{"formula": "Ga3AsSb2", "sg": "P3m1, trigonal", "xc": "GGA-PBEsol", "atomic volume [Å^3/atom]": 26.6}
{"formula": "SbTaF8", "sg": "Cmmm, orthorhombic", "xc": "PET-MAD-S 1.6+D3(BJ) (machine-learned potential)", "atomic volume [Å^3/atom]": 13.5}
{"formula": "D022 TaGa3", "xc": "PET-OMat-S (machine-learned potential)", "atomic volume [Å^3/atom]": 16.0, "measured": "volume = 16.05 Å³/atom (diffraction)"}
{"formula": "CuRuRhNiAl4", "sg": "Pmm2, orthorhombic", "xc": "GGA-PBEsol", "atomic volume [Å^3/atom]": 12.8}
{"formula": "CdSc2SnO6", "sg": "P-6m2, hexagonal", "xc": "SevenNet-l3i5 (machine-learned potential)", "atomic volume [Å^3/atom]": 13.6}
{"formula": "NbTi3O8", "sg": "Immm, orthorhombic", "xc": "GGA-PBEsol", "atomic volume [Å^3/atom]": 10.7}
{"formula": "AlP", "sg": "R-3m, rhombohedral", "xc": "SCAN", "atomic volume [Å^3/atom]": 15.0}
{"formula": "rock-salt CsBr", "case": "(001) biaxial strain, ε = -4.5%", "xc": "PBEsol+D3(BJ)", "atomic volume [Å^3/atom]": 40.1}
{"formula": "CuPt-type In0.5Al0.5P", "xc": "GGA-PBEsol", "atomic volume [Å^3/atom]": 22.8}
{"formula": "CsNaTe", "sg": "P4/nmm, tetragonal", "xc": "GGA-PBEsol", "atomic volume [Å^3/atom]": 39.0}
{"formula": "NaLiTa2O6", "sg": "Cmmm, orthorhombic", "xc": "GGA-PBEsol", "atomic volume [Å^3/atom]": 11.6}
{"formula": "ordered Ge1.5Si1.5N4", "sg": "R-3m, rhombohedral", "xc": "PET-MAD-S 1.6 (machine-learned potential)", "atomic volume [Å^3/atom]": 9.0}
{"formula": "RuCoNiGe6", "sg": "P3m1, trigonal", "xc": "MACE-MPA-0 (machine-learned potential)", "atomic volume [Å^3/atom]": 16.1}
{"formula": "Cd3Zn3S5Se", "sg": "Cm, monoclinic", "case": "(001) biaxial strain, ε = +0.5%", "xc": "GGA-PBEsol", "atomic volume [Å^3/atom]": 22.5}
{"formula": "Li7Sn2", "sg": "Cmmm, orthorhombic", "xc": "r²SCAN", "atomic volume [Å^3/atom]": 17.5, "measured": "volume = 17.84 Å³/atom (diffraction)"}
{"formula": "AlVRe2", "sg": "F-43m, cubic", "case": "[001] axis strained uniaxially by -1.5%", "xc": "GGA-PBEsol", "atomic volume [Å^3/atom]": 14.0}
{"formula": "NaPb3", "sg": "P4/mmm, tetragonal", "xc": "DFT-LDA", "remark": "doubtful", "atomic volume [Å^3/atom]": 26.7, "measured": "NaPb3 (Pm-3m): volume = 28.93 Å³/atom (diffraction)"}
{"formula": "Ba3ZrTi2O9", "sg": "Pmm2, orthorhombic", "case": "[001] axis strained uniaxially by +1%", "xc": "MACE-MPA-0 (machine-learned potential)", "atomic volume [Å^3/atom]": 14.3}
{"formula": "LiCrO2", "sg": "C2/m", "xc": "GGA-PBE", "atomic volume [Å^3/atom]": 8.8, "measured": "LiCrO2 (R-3m): volume = 8.76 Å³/atom (diffraction)"}
{"formula": "Cu3Se2", "sg": "Cmm2, orthorhombic", "case": "(001) biaxial strain, ε = -3.6%", "xc": "vdW-DF-C09", "atomic volume [Å^3/atom]": 17.0, "measured": "unstrained Cu3Se2 (P-421m): volume = 17.54 Å³/atom (diffraction)"}
{"formula": "NbC", "sg": "P-6m2, hexagonal", "xc": "DFT-LDA", "atomic volume [Å^3/atom]": 11.2, "measured": "NbC (Fm-3m): volume = 11.16 Å³/atom (diffraction)"}
{"formula": "cubic ReO3", "sg": "Pm-3m, cubic", "case": "initial structure: Im-3", "xc": "MACE-MPA-0 (machine-learned potential)", "atomic volume [Å^3/atom]": 13.6, "measured": "volume = 13.02 Å³/atom (diffraction)"}
{"formula": "Ni3Al", "sg": "P-3m1", "xc": "SevenNet-0 (machine-learned potential)", "atomic volume [Å^3/atom]": 11.7}
{"formula": "IrVO4", "sg": "P-421m, tetragonal", "xc": "GGA-PBE", "atomic volume [Å^3/atom]": 10.5}